{"formula": "TiAg2K2S4", "sg": "C2", "xc": "DFT (PBEsol)", "calculated band gap [eV]": 0.00}
{"formula": "GaLiK2F6", "sg": "Fm-3m", "case": "10 GPa", "xc": "DFT (PBEsol)", "calculated band gap [eV]": 7.08}
{"formula": "SnMg2Se4", "sg": "I-42m", "xc": "DD-PBE0", "calculated band gap [eV]": 2.92}
{"formula": "Cs3SO4H", "sg": "P-43m", "xc": "hybrid DFT (HSE06)", "calculated band gap [eV]": 3.87}
{"formula": "Bi4As2Se3", "sg": "P-3m1", "case": "+1.5% uniaxial strain along [1-100], other dimensions held", "xc": "HSE06+D3", "calculated band gap [eV]": 0.69}
{"formula": "Zn3MnO4", "sg": "Pmmm", "xc": "HISS", "calculated band gap [eV]": 2.46}
{"formula": "dipotassium manganese tetrafluoride", "sg": "Fmmm", "case": "using the Rb2MnF4 cell parameters", "xc": "hybrid DFT (HSE06)", "calculated band gap [eV]": 4.72}
{"formula": "2H-NbSe2", "sg": "P63/mmc", "case": "+1.5% uniaxial strain along [1-100]", "xc": "HSE06+D3(BJ)", "calculated band gap [eV]": 0.00, "observed": "unstrained NbSe2 (P63/mmc): band gap = 0 eV (a metal, no gap)"}
{"formula": "Ba3ZrTi2O9", "sg": "Amm2", "xc": "hybrid DFT (HSE06)", "calculated band gap [eV]": 3.57}
{"formula": "L12 GaFe3", "sg": "Pm-3m", "case": "[111] axis strained uniaxially by -0.75%", "xc": "DFT (PBEsol)", "calculated band gap [eV]": 0.00}
{"formula": "AgPdY2", "sg": "Fm-3m", "xc": "hybrid DFT (HSE06)", "calculated band gap [eV]": 0.00}
{"formula": "NiBa2P2", "sg": "I4/mmm", "case": "3 GPa", "xc": "SCAN+rVV10", "calculated band gap [eV]": 0.00}